{"formula": "hexagonal Cu3As", "sg": "P6_3/mmc, no. 194", "xc": "DFT-r2SCAN", "net magnetization [μ_B/atom]": 0.0}
{"formula": "hexagonal Mg3SiTe", "sg": "P6_3mc, no. 186", "xc": "r²SCAN+rVV10", "formation energy per atom [eV/atom]": -0.5}
{"formula": "rhombohedral IrY3O6", "sg": "R-3, no. 148", "xc": "DFT-HSE06", "theoretical band gap E_g [eV]": 3.9}
{"formula": "skippenite (Bi2TeSe2)", "xc": "HSE06+D3", "remark": "with spin-orbit coupling", "energy above the convex hull of competing phases [meV atom⁻¹]": 43}
{"formula": "rhombohedral CdAgCa3As2Te2", "sg": "R3m, no. 160", "xc": "DFT-r2SCAN", "incompressibility [GPa]": 48}
{"formula": "orthorhombic Sc2BaTe4", "sg": "Cmcm, no. 63", "case": "(130) surface plane", "xc": "DFT-r2SCAN", "ionization potential [eV]": 4.6}
{"formula": "tetragonal Sr4As2Te", "sg": "I-42d, no. 122", "case": "(100) surface plane", "xc": "r²SCAN+rVV10", "remark": "may be polar", "surface energy σ [J/m2]": 0.9}
{"formula": "cubic Cr3SrO4", "sg": "Pm-3n, no. 223", "xc": "DFT-r2SCAN", "atomic volume [Å³ per atom]": 12}
{"formula": "hexagonal V2Mg2Rb3CsF12", "sg": "P6_3/mmc, no. 194", "xc": "r²SCAN+U", "formation energy per atom [eV/atom]": -3.3}
{"formula": "orthorhombic HgAgZr4Hf2", "sg": "Pmmm, no. 47", "case": "(211) surface plane", "xc": "r²SCAN+rVV10", "surface energy σ [J/m2]": 2.0}
{"formula": "zinc blende AlAs", "xc": "DFT-r2SCAN", "G [GPa]": 45, "Young's modulus (Y) [GPa]": 113, "experiment": "shear modulus = 44 GPa, Young's modulus = 116 GPa"}
{"formula": "SrIrSb", "sg": "Pnma", "xc": "DFT-HSE06", "theoretical band gap E_g [eV]": 0.0}
{"formula": "rhombohedral LuRbSe2", "sg": "R-3m, no. 166", "case": "non-spin-polarized", "xc": "DFT-r2SCAN", "formation energy per atom [eV/atom]": -2.0}
{"formula": "trigonal Ta2Hf4La3RbTe2O24", "sg": "P-3, no. 147", "xc": "DFT-r2SCAN", "formation energy per atom [eV/atom]": -3.0}
{"formula": "rhombohedral MoZr2Y12NaO24", "sg": "R-3, no. 148", "xc": "DFT-r2SCAN", "density [g/cm³]": 5.02, "energy above the convex hull of competing phases [meV atom⁻¹]": 55, "E_coh per atom [eV/atom]": 7.01}
{"formula": "orthorhombic YNaSiO4", "sg": "Pnma, no. 62", "xc": "DFT-HSE06", "atomic volume [Å³ per atom]": 13, "experiment": "YNaSiO4 (Pna21): volume = 13.04 Å³/atom (diffraction)"}